Simulation summary

Zr6ON (P-31c, trigonal) | r2SCAN with the coupling to phonons | r2SCAN Sommerfeld coefficient: 11.52 mJ/(mol K²)
LaTiSbO6 (P312) | hybrid DFT (HSE06) | heat of formation: -2.70 eV/atom
Al2BiSb (I-42d), temperature: 300, grain: 50 | Boltzmann equation in r2SCAN+rVV10 | average κL at room temperature (BTE, r2SCAN): 18.29 W m-1 K-1 | smallest principal value of the lattice thermal conductivity tensor at room temperature from the Boltzmann transport equation with r²SCAN: 16.94 W m-1 K-1 | κL anisotropy (max/min) at room temperature from the r²SCAN phonon BTE: 1.12 | average relative linewidth ⟨Γ/ω⟩ at room temperature from the r2SCAN phonon Boltzmann equation: 0.27 % | off-diagonal share of the lattice thermal conductivity at room temperature from r2SCAN Boltzmann transport: 0.51 % | average lattice thermal conductivity at room temperature for a grain size of 50 nm (BTE, r2SCAN): 4.47 W m-1 K-1
SiTeS (P-1, triclinic), (10-1) face | DFT (r2SCAN) | surface energy γ: 0.04 J/m2
InGeTe3 (P-31m, trigonal) | HSE06, with r2SCAN's spin-orbit correction | calculated bandgap of the photodiode absorber: 0.82 eV
Fe10GaB3 (Fm-3m, cubic) | DFT (r2SCAN) | magnetic moment: 1.68 μB per atom
Ta2Co (I4/mcm, tetragonal) | DFT (r2SCAN) | magnetic moment: 0.00 μB per atom
ZnInON (Pca21, orthorhombic) | r2SCAN+rVV10 | volumetric mass density: 6.44 g/cm³ | decomposition energy (negative if stable): 33 meV per atom | E_coh per atom: 3.87 eV/atom
4H-ZnS (P63mc) | an optimally tuned hybrid with spin-orbit coupling | calculated bandgap: 4.05 eV; vs measured: band gap = 3.85 eV (4H)
zircon-type yttrium vanadate | hybrid DFT (HSE06) | phonon thermal conductivity along a at room temperature from the BTE with HSE06 force constants: 7.68 W m-1 K-1 | HSE06 phonon thermal conductivity in the b direction at room temperature from Boltzmann transport theory: 7.68 W m-1 K-1 | κL along c at room temperature (HSE06, phonon BTE): 11.37 W m-1 K-1 | thermal-conductivity-weighted median phonon mean free path at room temperature from HSE06 BTE calculations: 22.1 nm | κL,avg (300 K, isotopically pure, BTE, HSE06): 8.92 W m-1 K-1 | relative weight of the four-phonon channel in the scattering of phonons that carry heat, from HSE06-based Boltzmann transport at room temperature: 7.0 %; vs measured: thermal conductivity = 8.9 W/(m K) (in the basal plane, 295 K, quasi-one-dimensional flash method), thermal conductivity = 9.5 W/(m K) (single crystal, along c, undoped, approximate literature average)
α-ferrous sulphate | r2SCAN+U | MFP above which phonons contribute half of κL at room temperature from the Boltzmann transport equation with r²SCAN+U: 14.7 nm | four-phonon contribution to the total scattering rate of heat-carrying phonons at room temperature (BTE, r2SCAN+U): 10.9 %
Ti3TaN (Pm, monoclinic), (11-1) face | DFT (r2SCAN) | surface energy γ: 2.24 J/m2
DyAgHg (P63/mmc, hexagonal) | DFT (r2SCAN) | average volume per atom: 22.3 Å³/atom
α-elemental tin | r2SCAN+rVV10 | average volume per atom: 34.8 Å³/atom; vs measured: volume = 34.19 Å³/atom (diffraction)
CaLa4Mo2O12 (P-1, triclinic) | r2SCAN+U | volumetric mass density: 5.84 g/cm³
NaCl-type terbium monobismuthide | r2SCAN+rVV10 | volumetric mass density: 9.78 g/cm³ | decomposition energy (negative if stable): -267 meV per atom | Fermi-level density of states: 0.12 per eV per atom